Calculated properties

TiGeSi$_2$O$_8$ (space group Imm2) / rigid-ion Morse (force field) / volume per atom: 9.2 Å3/atom
ordered In$_{0.375}$Ga$_{0.625}$Se$_{0.75}$S$_{0.25}$ (space group P3m1), (0001)-plane biaxial strain: +1% / HSE06@PBE / computed electronic band gap: 1.27 eV
SnLi$_2$ (space group Fm$\bar{3}$m) / PET-OMat-S (machine-learned potential) / volume per atom: 23.4 Å3/atom
hexagonal cadmium sulfide, under 2 GPa pressure / DFT-PBE (remark: without LO-TO splitting) / highest optical phonon frequency at Γ: 295 cm^-1; vs measured: CdS (F-43m): highest zone-centre phonon = 246 cm⁻¹ (film, 4.1 nm, 100 K, in situ resonant Raman)
Zr$_2$Au$_2$Cs$_2$PN$_3$ (space group Fmm2) / HSE06@PBE / computed E$_g$ (direct): 1.238 eV
Si2N2O (space group Cmc21), +1.2% biaxial strain in the (010) plane / MACE-MPA-0 (machine-learned potential) / E$_{strain}$: 3.755 meV atom⁻¹ / average of the two in-plane principal stresses (tension taken as positive): 4.115 GPa
ordered Ga$_{0.5}$Al$_{0.5}$P (space group P3m1) / DFT (LDA) / elastic constant C$_{33}$: 191.3 GPa / elastic constant C$_{44}$: 41.20 GPa
HfVSiN (space group R3m) / DFT-PBEsol / ΔH$_f$: -0.94 eV atom⁻¹
Al$_2$Ni$_2$CoTi (space group P3m1), (0001)-plane biaxial strain: +3%, cell clamped out of plane / LDA (VWN) / DOS within ~0.2 eV of E$_F$: 0.847 states/eV per atom
NiPtTi$_2$Si$_2$ (space group P2$_1$/m), applied [100]–[010] shear of +2.25% / MACE-MPA-0 (machine-learned potential) / E$_{strain}$: 2.821 meV atom⁻¹ / shear component of the stress tensor: 2.822 GPa
MoSeTe, sheet, isotropic in-plane strain of +3.6% / DFT-PBEsol / computed electronic band gap: 1.01 eV
platinum diselenide, sheet, in the PtS$_2$ lattice / SCAN / ionization energy: 5.44 eV